DFT results

WN (Pm-3m) by r²SCAN → incompressibility 374 GPa; vs measured: WN (P-6m2): bulk modulus = 383 GPa